formula & space group & case & observed & functional & remark & result \\
\hline
ZrS$_2$ (zirconium(IV) sulfide) & #29 & -0.75% uniaxial strain along [100] & - & RPBE & - & hole eff. mass (directional harmonic avg.) 0.406 mₑ \\
GaB$_3$N$_2$P$_2$ & #25 & - & - & LDA & - & average electron effective mass 0.50 mₑ \\
Pd$_3$Fe & #47 & on the lattice of FeCo3 & unstrained Pd3Fe (Cu3Au type, Pm-3m): saturation moment per atom = 1 μB (approximate value) & LDA & - & net magnetic moment μ 0.71 Bohr magnetons per atom \\
GaB$_4$P$_4$As & #160 & - & - & SevenNet-0 (machine-learned potential) & - & V/N 13.6 A^3/atom \\
Hf3ZrTi2N6 & P-1 & - & - & PET-OMat-S (machine-learned potential) & without LO-TO splitting & ω$_{max}$(Γ) 555 cm⁻¹ \\
hcp nickel & - & -1.6% uniaxial strain along [1-100] & unstrained Ni (fcc, Fm-3m): ordered moment = 0.6 μB (for Ni, 0 K, neutron diffraction) & LDA & - & electronic density of states near the Fermi level (within about 0.2 eV) 1.943 states/eV per atom; spin polarization near the Fermi level -82.89 %; largest on-site spin moment 0.675 μ_B; strain energy 2.460 meV per atom; uniaxial stress σ (positive in tension) -5.051 GPa \\
Ga$_3$N$_2$Sb & #186 & - & - & PBEsol & - & calculated E$_g$ 0.00 eV \\
Cu (copper) & #225 & - & volume = 11.50 Å³/atom (diffraction) & RPBE & - & V/N 12.4 A^3/atom \\
LaBa$_2$AsO$_6$ & #225 & - & - & WC & doubtful & hole eff. mass (directional harmonic avg.) 1.614 mₑ \\
NiPt$_2$Si$_6$ & #164 & - & - & PET-OMat-S (machine-learned potential) & without LO-TO splitting & ω$_{max}$(Γ) 343 cm⁻¹ \\
AlIn$_4$As$_5$ & #160 & - & - & PET-OMAD-S+D3(BJ) (machine-learned potential) & - & stiffness matrix element C44 23.27 GPa; ν$_{VRH}$ 0.312; hardness (Vickers, empirical estimate) 4.001 GPa; v$_L$ (polycrystal) 4.225 km s⁻¹; polycrystalline transverse sound velocity 2.208 km s⁻¹; Debye temperature from elastic constants 247.3 K \\
Ni$_4$SiGe$_3$ & #31 & -3% uniaxial strain along [001] & - & PBEsol & - & electronic density of states near the Fermi level (within about 0.4 eV) 0.281 states/eV per atom; uniaxial stress σ (positive in tension) -3.992 GPa \\
Na3As-type trisodium antimonide & - & on the lattice of Na3Bi & - & PBEsol & without LO-TO splitting & ω$_{max}$(Γ) 187 cm⁻¹ \\
tetragonal tungsten silicide & #139 & - & - & PBE & doubtful: it includes the strain energy of another functional's geometry & structural energy difference relative to the P6222 form -67.06 meV per atom \\
YTaSe4 & C2/c & - & - & SevenNet-l3i5 (machine-learned potential) & - & V/N 25.4 A^3/atom \\
Al$_{10}$Ni$_3$PtRh & #6 & - & - & PBE & - & calculated E$_g$ 0.00 eV \\
Nb$_2$LiNaO$_6$ & #146 & - & - & PBE & without LO-TO splitting & ω$_{max}$(Γ) 873 cm⁻¹ \\
TiMoTe4 & P21/m & -3% biaxial strain in the (001) plane & - & PBE+D3(BJ) & - & V/N 24.3 A^3/atom \\
α-zirconium & - & - & - & r2SCAN & without LO-TO splitting & ω$_{max}$(Γ) 144 cm⁻¹ \\
TaTiSi$_4$ & #12 & +1% biaxial strain in the (001) plane & - & PW91 & - & electronic density of states near the Fermi level (within about 0.4 eV) 0.415 states/eV per atom \\
InAlN2 & P3m1 & -0.5% uniaxial strain along [0001] & - & PBEsol & - & V/N 12.9 A^3/atom \\
InTe (indium(II) telluride) & #194 & - & InTe (I4/mcm): bulk modulus = 28.7 GPa (high-pressure diffraction) & MACE-MPA-0+D3(BJ) (machine-learned potential) & - & compression modulus 23 GPa \\
TiSn2HfO8 & P-1 & - & - & BLYP & doubtful: it includes the strain energy of another functional's geometry & formation enthalpy -2.41 eV atom⁻¹ \\
Li$_2$Na$_2$Se$_3$S & #156 & - & - & r2SCAN+D4 & - & calculated minimum direct band gap 0.814 eV \\
AlGaAsSb & #25 & - & - & r2SCAN+D3(BJ) & - & calculated minimum direct band gap 0.757 eV \\
InBNSb & #156 & - & - & PBE+D3(BJ) & - & compression modulus 91 GPa \\
Si$_5$Sn & #155 & - & - & PBEsol & without LO-TO splitting & ω$_{max}$(Γ) 310 cm⁻¹ \\
AlFe$_6$Zr$_4$Sb & #164 & spins ferromagnetic & - & PBEsol & - & net magnetic moment μ 0.66 Bohr magnetons per atom \\
BiLiNF & #160 & - & - & PBE+D3(BJ) & - & formation enthalpy -1.03 eV atom⁻¹ \\
gamma-trisilicon tetranitride & #227 & at 15 GPa & - & r2SCAN & - & relative enthalpy ΔH vs. the P63/m polymorph -23.96 meV per atom \\
laurite (ruthenium disulphide) & - & at 6 GPa & - & r2SCAN & - & average electron effective mass 0.36 mₑ \\
TaBiPb$_2$O$_6$ & #123 & - & - & r2SCAN+rVV10 & - & formation enthalpy -1.68 eV atom⁻¹ \\